Calculated properties

At the HISS level, orthorhombic Ir₂TiHfY (No. 22) shows a theoretical band gap E_g of 0.00 eV.

At the PET-MAD-S 1.6 (machine-learned potential) level, Ti5Re3 (P4/mmm) shows a formation energy from the elements of -0.41 eV atom⁻¹.

According to DFT (r2SCAN), rhombohedral SnGeSi₃ (No. 160) (remark: without LO-TO splitting) has a highest-frequency Γ mode without LO–TO splitting of 473 cm^-1.

According to HSEsol, trigonal TiSTe (No. 164) has an electronic DOS in a window of about ±0.2 eV centered on the Fermi energy of 0.363 states/eV per atom.

According to HSE12, PdAuSn2 (P-3m1) (remark: doubtful) has a Fermi-surface average of v_F of 12.79 10⁵ m/s.

According to HSE12s, Hf3MoN4 (I4/mmm) has a theoretical band gap E_g of 0.00 eV.

At the DFT (PBEsol) level, 4H-Ag (No. 194) (biaxial ε_∥ = -2%, (0001) plane) shows a lowest zone-center optical phonon frequency (negative if imaginary) of 49.66 cm^-1.

At the OFR2 level, cubic perovskite FeBaO₃ shows a net magnetic moment μ of 0.70 μB/atom. Experiment gives it a saturation moment per atom of 0.7 μB (cubic perovskite, powder, in a saturating field, magnetisation).